Computed values

ferroelectric LiNbO3 (R3c), temperature: 300 by HSE06 hybrid DFT => lattice thermal conductivity (LTC) along the highest-LTC direction, HSE06-BTE, 300 K 4.95 W m-1 K-1, isotopically pure mean κ_L at 300 K (HSE06, BTE) 4.04 W m-1 K-1, 4ph share of the total scattering rate of heat-carrying phonons at 300 K (HSE06 phonon BTE) 8.0 %, cutoff MFP giving half of the total lattice thermal conductivity at 300 K by the BTE with the HSE06 hybrid functional 10.6 nm, κ_ph(300 K) along a from HSE06 Boltzmann transport calculations 3.57 W m-1 K-1, b-axis lattice thermal conductivity at 300 K (HSE06, phonon BTE) 3.57 W m-1 K-1; vs measured: thermal conductivity = 4.5 W/(m K) (single crystal, in the basal plane, 300 K)
TlHfTe2 (R-3m) by r2SCAN+rVV10, from the Fermi surface => average plasma frequency ω_p 3.42 eV
MgSnN2 (Pna21) by HSE06 hybrid DFT => theoretical bandgap 2.27 eV; vs measured: MgSnN2 (alloy, Fm-3m): band gap = 2.3 eV
SrGaSbO5 (C2/c) by HSE06 hybrid DFT => lattice thermal conductivity (LTC) along the highest-LTC direction, HSE06-BTE, 300 K 8.02 W m-1 K-1